Simulation summary

Formula	Symmetry	System	Theory	Result	expt.
full-Heusler Rh₂MnSi	-	-	LDA	density of electronic states g(E) within roughly 0.2 eV on either side of the Fermi level 0.552 states/eV per atom; mean Fermi velocity ⟨v_F⟩ 3.465 10⁵ m/s; spin polarization near E_F -10.18 %; largest local spin magnetic moment μ_spin 3.419 μB	-
Sr2NBr	R-3m	-	PBEsol	static k value 15.0	-
Sn₇ZnO₈	Pmm2	-	r²SCAN+D3(BJ)	m_e* 0.41 m0	-
Li2SnWO6	P4/m	-	PBEsol	polycrystalline shear modulus in the Voigt-Reuss-Hill approximation 86.51 GPa; Hill Young's modulus E_H 217.7 GPa; C11 227.5 GPa; C12 113.3 GPa; C13 61.28 GPa	-
FeMn2CSn	P4/mmm	-	r²SCAN	density of electronic states g(E) within roughly 0.2 eV on either side of the Fermi level 0.517 states/eV per atom; spin polarization near E_F -3.50 %; largest local spin magnetic moment μ_spin 3.517 μB	-
Ba₄PbSn₅O₁₅	P4/mmm	-	PBE	m_e* 0.16 m0	-
SbVSe₄	P-6m2	uniaxial strain ε = +1% along [11-20]	PBE+D3(BJ)	average Poisson strain -0.261 %	-
Mo2N	I41/amd	+1.5% uniaxial strain along [100]	PBEsol	length of lattice vector c 7.897 Å; D_calc 9.641 g cm⁻³; average distance from each atom to its closest neighbor 2.065 Å; d_min(N–first shell) 2.063 Å; longest center-to-vertex distance in the N coordination polyhedron 2.138 Å; average Poisson strain -0.404 %	unstrained Mo2N (tetragonal, I41/amd): a = 4.2, c = 8.01 Å; unstrained Mo2N (β, tetragonal, I41/amd): density = 9.3 g/cm³
CrMnTe₂	Pmma	starting space group: Pmc21	LDA	magnetization M 1.71 Bohr magnetons per atom	-
alpha-CdSO₄	-	-	AM05	atomic volume 12.4 Å^3/atom	volume = 12.12 Å³/atom (diffraction)
SrCaF₄	Fd-3m	-	PET-MAD-S 1.6 (machine-learned potential)	E_form -4.26 eV/atom	-
PtPd₃Ge₂Si₂	Amm2	-	PBEsol	density of electronic states g(E) within roughly 0.2 eV on either side of the Fermi level 0.230 states/eV per atom	-
double perovskite Ba2FeMoO6	Fm-3m	+0.75% uniaxial strain along [111]	PET-OMat-S (machine-learned potential)	atomic volume 14.0 Å^3/atom	unstrained Ba2FeMoO6 (Fm-3m): volume = 13.13 Å³/atom (diffraction)
monoclinic ZrO2	P21/c	-4.5% biaxial strain in the (001) plane, other dimensions held	vdW-DF-cx	m_e* 1.22 m0	-
Ge₂NBr	-	free-standing 2D crystal, in the Ge₂NI lattice	PBE	computed band gap 1.23 eV	-
CuPt-ordered AlGaAs₂	-	-	HSE06@PBE	computed minimum direct energy gap 1.359 eV	-